According to r²SCAN, Al3 As1 Ga1 Sb3 in Amm2 (at 1 GPa) has a V/N of 27.3 Å³ per atom.
According to PET-OMAD-S (machine-learned potential), Ba6SrMg2Ca3 in Imm2 has a V/N of 44.3 Å³ per atom.
At the PET-MAD-S 1.6 (machine-learned potential) level, Ge3 Rh1 Y1 in I4mm shows a V/N of 18.8 Å³ per atom.
At the HISS level, orthorhombic AgCNS in Pnnm shows a V/N of 21.6 Å³ per atom. Measurements on it find a volume of 20.16 Å³/atom (diffraction).
At the PBEsol level, Sn5PbSi4Ge2 in P1 shows a V/N of 27.7 Å³ per atom.
At the HSE06 level, Al1 In2 Ir3 Ru3 Zr3 in Imm2 shows a V/N of 16.2 Å³ per atom.
According to EAM (force field), Ta3Cu2Al3 in P3m1 has a V/N of 17.6 Å³ per atom.
At the HSE03 level, Fe1 La1 Mn1 Pb2 in I-4m2 (remark: not the ground state) shows a V/N of 25.5 Å³ per atom.
At the BLYP level, SrZrP2O8 in P-3 shows a V/N of 15.0 Å³ per atom.
According to r²SCAN, Ge1 Nb1 Si1 Ti1 in Pmm2 has a V/N of 15.8 Å³ per atom.
At the PBEsol level, Rh10 Sc1 Zr1 in C2/m (uniaxially strained by -2.25% along [100]) shows a V/N of 14.3 Å³ per atom.
At the HSE12s level, As1 Cu1 Zn1 in P63mc (+2.4% biaxial strain parallel to (11-20)) shows a V/N of 18.8 Å³ per atom.